Simulation summary

With vdW-DF-cx, we obtain for Ag2AuSn (space group P3m1, trigonal) (+1% biaxial strain in the (0001) plane) a volume of 19 Å^3/atom.

Calculations on 2H-NbS2 with GFN1-xTB (tight binding) (remark: doubtful: it relaxed to a cell whose proportions differ from the given one's by over 8%) yield a volume of 16 Å^3/atom.

With LCBOP (force field), we obtain for C (space group Fd-3m, cubic) a volume of 6 Å^3/atom. When it is measured, the volume is 5.67 Å³/atom (303 K, diffraction).

With CHGNet 0.3.0 (machine-learned potential), we obtain for Ba2FeNbO6 (space group P4/mmm, tetragonal) (+0.8% biaxial strain in the (001) plane) a volume of 14 Å^3/atom.

Calculations on SiO2 (space group P6_322, hexagonal) with PBEsol+D3(BJ) yield a volume of 15 Å^3/atom. Experiment gives SiO2 (P3121) a volume of 12.58 Å³/atom (diffraction).

Calculations on Ga7P4As2Sb (space group Cm, monoclinic) with SevenNet-l3i5 (machine-learned potential) yield a volume of 23 Å^3/atom.

Calculations on D03 Fe3Al with GGA-PBE yield a volume of 12 Å^3/atom.

With GGA-PBEsol, we obtain for CuGaOSe (space group R3m, rhombohedral) (at 1.5 GPa) a volume of 16 Å^3/atom.

With PET-OMat-S (machine-learned potential), we obtain for α-GeTe (space group R3m, rhombohedral) a volume of 28 Å^3/atom. Experimentally, GeTe (Fm-3m) has a volume of 27.27 Å³/atom (diffraction).

With r2SCAN+rVV10, we obtain for rocksalt LiCl (space group Fm-3m, cubic) a volume of 16 Å^3/atom. In experiments on it, the volume is 17.00 Å³/atom (diffraction).

With PET-OMat-S (machine-learned potential), we obtain for TaMoCo3Ni3 (space group Pm, monoclinic) (-2.25% biaxial strain in the (001) plane) a volume of 12 Å^3/atom.

Calculations on BaZn2As2 (space group Pnma, orthorhombic) (+3% uniaxial strain along [100]) with PET-OMAD-S+D3(BJ) (machine-learned potential) yield a volume of 22 Å^3/atom. In experiments on unstrained BaZn2As2 (Pnma), the volume is 23.19 Å³/atom (diffraction).

With GGA-PBEsol, we obtain for MoPt2-type CrNi2 a volume of 11 Å^3/atom.

Calculations on sphalerite-type CdTe with GGA-PBE yield a volume of 37 Å^3/atom. In experiments on CdTe (F-43m), the volume is 34.01 Å³/atom (diffraction).

With PET-OMat-S (machine-learned potential), we obtain for ZrTaCN (space group R3m, rhombohedral) (+1.5% biaxial strain in the (0001) plane) a volume of 12 Å^3/atom.

With CHGNet 0.3.0 (machine-learned potential), we obtain for orthorhombic BiNiO3 (space group Pnma) a volume of 12 Å^3/atom.

Calculations on ordered Hg0.125Zn0.875Te (space group Pm, monoclinic) (+1.5% biaxial strain in the (010) plane) with PET-OMat-S+D3(BJ) (machine-learned potential) yield a volume of 30 Å^3/atom.

Calculations on NbWMo2S8 (space group P3m1, trigonal) (+1.5% uniaxial strain along [1-100]) with GFN1-xTB (tight binding) yield a volume of 17 Å^3/atom.

Calculations on Cu6GaBi (space group Pmm2, orthorhombic) with r²SCAN yield a volume of 14 Å^3/atom.

Calculations on ordered Ta0.5Nb0.5As0.5P0.5 (space group Imm2, orthorhombic) (-2% biaxial strain in the (001) plane) with GGA-PBE yield a volume of 16 Å^3/atom.

Calculations on Ti3MoSi3Ge (space group Pmm2) with GGA-PBEsol yield a volume of 15 Å^3/atom.

With MACE-MPA-0 (machine-learned potential), we obtain for TaNbSe5 (space group Cm, monoclinic) a volume of 34 Å^3/atom.

Calculations on Ca2BiNbO6 (space group Amm2, orthorhombic) with r2SCAN+rVV10 yield a volume of 21 Å^3/atom.

With GGA-PBEsol, we obtain for HfMoN2 (space group P-6, hexagonal) (+2% uniaxial strain along [0001]) a volume of 12 Å^3/atom.